First-principles data

1. 4H-ZnS, (11-20) surface plane, 9.6 Å thick layer: HSE06@PBE ionisation energy 6.97 eV [expt.: ZnS (phase not stated): ionisation energy = 7.5 eV (photothreshold)]
2. MgZn4O5 (R3m), neutral zinc vacancy (site 2 of 4), cell size N_atoms = 30: GGA-PBEsol (remark: doubtful: the moment doesn't fit the electron count, so bands are partly filled on this k-mesh) total spin moment m_s of the cell 1.839 μB, largest local magnetic moment (spin contribution) 0.305 μB
3. Pb3S2Se (I4/mmm): GGA-PBEsol shear modulus (VRH average) 30.92 GPa, Hill-averaged Young's modulus 78.63 GPa, stiffness matrix element C11 96.84 GPa, stiffness matrix element C12 61.07 GPa, stiffness matrix element C13 13.99 GPa, stiffness matrix element C33 144.8 GPa
4. K2TaNbO6 (Fm-3m), sodium substituting for potassium, 1 of 6 replaced: GGA-PBE lattice parameter a 8.038 Å, mean dopant-site bond length (CN = 12) 2.826 Å, change in average atomic volume -0.621 %
5. RuFe2 (Fmmm), (001) surface plane, 18.7 Å thick layer: GGA-PBE surface energy 2.51 J/m2
6. MgZnO2 (P3m1), neutral oxygen vacancy (site 6 of 6), 36-site supercell, all Δμ = 0 relative to the elemental phases: GGA-PBEsol formation enthalpy 4.40 eV
7. CaH2O2 (P-3m1): HSE06@PBE computed energy band gap 6.12 eV
8. Ga5Al3N8 (P3m1), Hg substituting for Ga (site 2 of 5), 1 in 15: GGA-PBEsol (remark: doubtful) total spin moment m_s of the cell 0.002 μB, largest local magnetic moment (spin contribution) 0.000 μB
9. HfSiO4 (Cmmm), (010) surface plane, 6.5 Å thick layer: HSE06@PBE conduction band minimum below the vacuum level 4.60 eV
10. Mg3ZnO4 (R-3m), (11-20) surface, 4.5 Å film: r²SCAN conduction band minimum below the vacuum level 3.26 eV
11. B2NP (R3m), (11-20) surface, 5.8 Å film: GGA-PBEsol surface energy 0.20 J/m2
12. Cr2GaC MAX phase (P6_3/mmc), (10-10) surface plane, 4.9 Å thick layer: GGA-PBEsol density of states within about 0.2 eV of the Fermi energy 0.955 states/eV per atom, electron spin polarization in an energy window around E_F 20.93 %, largest local magnetic moment (spin contribution) 0.732 μB
13. Sc2In3AlN6 (C2/m), (010) surface plane, 14.4 Å thick layer: r²SCAN conduction band minimum below the vacuum level 3.30 eV
14. RuNi, (100) thin film, ~8 Å slab cut parallel to {111} of the cubic parent structure, with Cu occupying the outermost Ni sites: LDA density of states within about 0.2 eV of the Fermi energy 1.089 states/eV per atom
15. Pb5S4Se (I4/mmm): PET-MAD-S 1.6 (machine-learned potential) stiffness matrix element C44 15.05 GPa, Poisson's ratio from the Hill-averaged bulk and shear moduli 0.293, polycrystalline longitudinal sound velocity 3.437 km s⁻¹, shear sound speed (polycrystalline) 1.859 km s⁻¹, Θ_D (elastic) 205.1 K
16. Ti2NbN3 (I4/mmm), (001) surface plane, 19.2 Å thick layer: r2SCAN+rVV10 density of states within about 0.2 eV of the Fermi energy 0.417 states/eV per atom
17. GeBi2Te4 (R-3m): LDA (remark: doubtful: it includes the strain energy of another functional's geometry) formation energy from the elements -0.12 eV per atom [expt.: formation enthalpy = -149.8 kJ/mol (powder, 298 K, EMF of concentration cells)]
18. Ta12Ga3Ge (Fm-3): MACE-MPA-0 (machine-learned potential) formation energy from the elements -0.16 eV per atom
19. PtPd2 (I4/mmm), (001) surface plane, 17.8 Å thick layer: GGA-PBEsol density of states within about 0.2 eV of the Fermi energy 2.094 states/eV per atom
20. InGa2ScN4 (P3m1), (11-20) surface plane, 5.0 Å thick layer: LDA conduction band minimum below the vacuum level 3.97 eV
21. PtAs (P6_3/mmc), (11-20) surface plane, 7.8 Å thick layer: GGA-PBEsol mean distance to the closest neighbouring atom 2.478 Å, film thickness (nucleus to nucleus) 6.926 Å, minimum nearest-neighbour distance 2.473 Å
22. Al4PBi2Sb (P3m1): SCAN density of states within about 0.4 eV of the Fermi energy 0.047 states/eV per atom
23. CdZn3O4 (Pm): mBJ conduction-band effective mass 0.31 m_0
24. Ge3Si3N8 (Cc), neutral nitrogen vacancy (site 8 of 8), cell size N_atoms = 28: GGA-PBE mean radial displacement of the defect's first coordination shell (positive outward) -0.062 Å, maximum host-atom displacement 0.146 Å
25. cubic BN, oxygen substituting for nitrogen, 1 of 27 replaced: PBE+D3(BJ) (remark: doubtful: it includes the strain energy of another functional's geometry) ΔE_sub 2.23 eV
26. Ta2O5 (Pmmn), (010) surface, 6.6 Å film: GGA-PBE surface energy 0.63 J/m2
27. BPC2 (P2221), (110) surface, 14.3 Å film: GGA-PBEsol surface energy 2.09 J/m2
28. W2MoS3Se3 (Cm): rev-vdW-DF2 (remark: doubtful) conduction-band effective mass 0.60 m_0
29. KTlO (C2/m): r²SCAN cell volume per atom 23.5 Å³/atom [expt.: volume = 23.41 Å³/atom (diffraction)]
30. Ti2FeCo (P4/mmm), Mn substituting for Co, 12.5% Mn: GGA-PBE density of states within about 0.4 eV of the Fermi energy 0.666 states/eV per atom, electron spin polarization in an energy window around E_F 36.01 %, total spin moment m_s of the cell 5.636 μB, largest local magnetic moment (spin contribution) 0.826 μB
31. Zr3Hf3N8 (Imm2), neutral native hafnium interstitial, 28-site supercell, all Δμ = 0 relative to the elemental phases: BLYP (remark: doubtful: it includes the strain energy of another functional's geometry) formation enthalpy 1.87 eV
32. Mg2ZnO3 (Immm): PW91 formation energy from the elements -2.39 eV per atom